Hf2S (P63/mmc) by DFT-r2SCAN → calculated energy gap 0.0 eV
Tutton salt Rb2Zn(SO4)2·6H2O by r2SCAN+U+rVV10 → calculated energy gap 5.6 eV
Al11O15N (P1) by r2SCAN+rVV10 → calculated energy gap 5.0 eV
CaLaNi (Cmcm) by DFT-r2SCAN → calculated energy gap 0.0 eV
SrV4O9 (P4/n) by DFT-HSE06 → calculated energy gap 4.0 eV
CaLa2S4 (calcium lanthanum sulfide) (I-42d) by G0W0 with spin-orbit coupling → calculated energy gap 3.6 eV; vs experimental value: CaLa2S4 (Th3P4 type, I-43d): band gap = 2.7 eV (powder)
Sr2ZnMoO6 (P2_1/c) by DD-r2SCANH with spin-orbit coupling → calculated energy gap 4.2 eV; vs experimental value: Sr2ZnMoO6 (I4/m): band gap = 2.7 eV (powder, diffuse reflectance)
Mn3Si2Se6 (P-31c) by DFT-HSE06 → calculated energy gap 2.2 eV
TlTmTe2 (R-3m) by HSEsol (remark: 4f levels left out) → calculated energy gap 0.8 eV
Rb3AuPb4 (Pmmn) by DFT-HSE06 → calculated energy gap 0.7 eV
Sc4Ga2O9 (P2_1/c) by DFT-HSE06 → calculated energy gap 5.5 eV
DyFeC2 (Amm2) by DFT-r2SCAN (remark: 4f levels left out) → calculated energy gap 0.0 eV
MgIn2Te2Se2 (C2) by DFT-HSE06 → calculated energy gap 1.9 eV
cubic lead zirconate by G0W0 with spin-orbit coupling → calculated energy gap 3.3 eV
Pb8Te (R-3m) by DFT-r2SCAN → calculated energy gap 0.0 eV
sulvanite (Cu3VS4) by DD-r2SCANH with spin-orbit coupling → calculated energy gap 2.1 eV; vs experimental value: optical gap = 1.3 eV (at an unstated temperature, by infrared absorption)